{"formula": "rhombohedral F3Fe", "sg": "R-3c, #167", "xc": "hybrid DFT (HSE06)", "volume [Å³/atom]": 14.0, "expt.": "volume 12.98 Å³/atom (diffraction)"}
{"formula": "Ti6Mn7H2", "sg": "C2/m", "xc": "DFT (r2SCAN)", "volume [Å³/atom]": 13.1}
{"formula": "orthorhombic BeCCa", "sg": "Pnma, #62", "xc": "DFT (r2SCAN)", "volume [Å³/atom]": 13.8}
{"formula": "V5OsSi2", "sg": "P-4m2", "xc": "DFT (r2SCAN)", "calculated band gap [eV]": 0.00}